First-principles data

eulytite (Bi₄Si₃O₁₂)
functional: DFT-PBEsol
electronic permittivity: 4.32

Cs₃Cu₂I₅ [Pnma, orthorhombic]
functional: HSEsol
energy of formation: -1.18 eV/atom

Nd3Ni13B2 [P6/mmm]
functional: BLYP
remark: in its own antiferromagnetic order; 4f moments left out
net moment: 0.00 μB/atom
lab value: Nd3Ni13B2 (phase not stated): saturation moment per atom 0.381 μB (4.2 K, at 9 T)

rock-salt SrS
functional: B3LYP
remark: of the electrons alone, at long wavelengths
refractive index: 2.02
birefringence: 0.000
lab value: refractive index 2.107 (at 589 nm, tabulated sodium D-line value)

jamesonite Pb₄FeSb₆S₁₄
functional: rev-vdW-DF2
net moment: 0.00 μB/atom

LuAg₂ [I4/mmm, tetragonal]
functional: PET-MAD (a learned potential that was trained on r2SCAN), at its own relaxed structure and not DFT's
energy of formation: -0.30 eV/atom

zinc-blende CdSe [F-43m]
functional: r2SCAN0
calculated band gap: 2.40 eV
lab value: band gap 1.67 eV (zincblende)

SrGeO₃ [Pm3̄m, cubic]
functional: revTPSS
energy of formation: -2.31 eV/atom

monoclinic CrCl₃, geometry from r2SCAN+U with rVV10 dispersion
functional: CAM-B3LYP
calculated band gap: 7.09 eV
lab value: optical gap 3.1 eV (monoclinic layered, optical transmission)

pyrite-type NiSe₂ [Pa3̄, cubic]
functional: rev-vdW-DF2
longitudinal speed of sound: 4.74 km/s
transverse speed of sound: 2.49 km/s
Debye temperature: 321 K
lab value: Debye temperature 297 K (calorimetric, low-temperature limit)

HoAu₂ [I4/mmm, tetragonal]
functional: B3LYP
lattice constant a: 3.784 Å
lattice constant c: 9.089 Å
lab value: a = 3.677, c = 8.94 Å (diffraction)

CsErZnTe3 [Cmcm], on the r2SCAN+rVV10 structure
functional: DD-r2SCANH
remark: 4f levels left out
calculated least direct gap: 2.56 eV
lab value: band gap 2.12 eV (approximate value)

pyrite-type RuO₂
functional: HSE06+D3
remark: in its own antiferromagnetic order
net moment: 0.00 μB/atom

Eu3Fe5O12 [Ia-3d]
functional: r2SCAN+D3
energy of formation: -2.33 eV/atom

strontiofluorite (SrF₂)
functional: revPBE+D3
energy of formation: -3.94 eV/atom
lab value: formation enthalpy -1217 kJ/mol, or -4.204 eV/atom (298.15 K)

La5Si3 [I4/mcm]
functional: AM05
spin moment of La: 0.00 μB

RbSn2Br5 [I4/mcm]
functional: HSEsol
calculated band gap: 2.96 eV
lab value: optical gap 3.2 eV (powder, optical spectroscopy)

CrF₃ [R3̄c, rhombohedral]
functional: PBE0
lattice constant a: 5.111 Å
lattice constant c: 13.191 Å
lab value: a = 4.98, c = 13.22 Å (trigonal)

siderite (FeCO₃)
functional: r2SCAN+D3
remark: D3 may have made this false
isotropic shear modulus: 49.7 GPa
isotropic Young's modulus: 132 GPa
isotropic Poisson's ratio: 0.330
elastic constant C11: 238 GPa
elastic constant C12: 122 GPa
elastic constant C13: 86.3 GPa
lab value: shear modulus 51 GPa (siderite), Poisson's ratio 0.32 (siderite, isotropic polycrystal average), C11 229 GPa (by Brillouin spectroscopy), C12 112 GPa (by Brillouin spectroscopy), C13 75 GPa (by Brillouin spectroscopy); FeCO3 (siderite, R-3c): Young's modulus 125 GPa (film, 298 K, average, polycrystalline corrosion scale grown on carbon steel, Vickers micro-indentation)

Bi2I4O13 [P212121]
functional: revTPSS
lattice constant a: 5.757 Å
lattice constant b: 12.361 Å
lattice constant c: 16.978 Å
lab value: a = 5.683, b = 12.394, c = 16.849 Å (163 K, diffraction, on the paper's own axes)

body-centered cubic V
functional: MS2
isotropic shear modulus: 14.4 GPa
isotropic Young's modulus: 42.1 GPa
isotropic Poisson's ratio: 0.464
elastic constant C11: 270 GPa
elastic constant C12: 159 GPa
elastic constant C13: 159 GPa
lab value: shear modulus 48.1 GPa (bcc, polycrystal), Young's modulus 127.6 GPa (isotropic), Poisson's ratio 0.365 (isotropic), C11 228.7 GPa (cubic, single crystal, 300 K), C12 119 GPa (bcc)

Rb₃Sb₂Br₉ [P3̄m1, trigonal]
functional: PBE0
lattice constant a: 7.987 Å
lattice constant c: 9.749 Å
lab value: a = 7.939, c = 9.718 Å (diffraction)

alpha-MoO₃ [Pnma, orthorhombic]
functional: r2SCANh
energy of formation: -2.00 eV/atom
lab value: formation enthalpy -745.2 kJ/mol (molybdite, 298 K)

AuSe [C2/m]
functional: DFT-r2SCAN
volume: 24.9 Å³/atom
lab value: volume 23.02 Å³/atom (diffraction)

BaTm2ZnO5 [Pnma]
functional: PBE0
static permittivity: 18.8
lab value: static permittivity 16.1 (at 9.9 GHz)

Ca2Mg5Si8O22(OH)2 [C2/m]
functional: PBE0
volume: 11.2 Å³/atom
lab value: volume 11.04 Å³/atom (diffraction)

rock-salt YbS [Fm-3m]
functional: revTPSS
isotropic shear modulus: 56.3 GPa
isotropic Young's modulus: 134 GPa
isotropic Poisson's ratio: 0.193
elastic constant C11: 198 GPa
elastic constant C12: 10.6 GPa
elastic constant C13: 10.6 GPa

NaLuS2 [R-3m]
functional: optB86b-vdW
lattice constant a: 3.873 Å
lattice constant c: 19.765 Å
lab value: a = 3.885, c = 19.87 Å (α-NaFeO2 type, X-ray diffraction)

ErSi₂ [P6/mmm, hexagonal]
functional: r2SCAN+D4
volume: 18.3 Å³/atom

LuCoC₂ [Amm2, orthorhombic]
functional: OFR2
lattice constant a: 3.419 Å
lattice constant b: 4.445 Å
lattice constant c: 5.898 Å
lab value: a = 3.423, b = 4.489, c = 5.992 Å (orthorhombic CeNiC2-type, 298 K, Amm2 setting, single crystal XRD, on the paper's own axes)

L12 Pd3Sn [Pm-3m], on the r2SCAN structure
functional: RPA
cohesive energy: 4.08 eV per atom

IrGe [Pnma, orthorhombic]
functional: PBE0
energy of formation: -0.47 eV/atom
lab value: formation enthalpy -66.21 kJ/mol (direct synthesis calorimetry)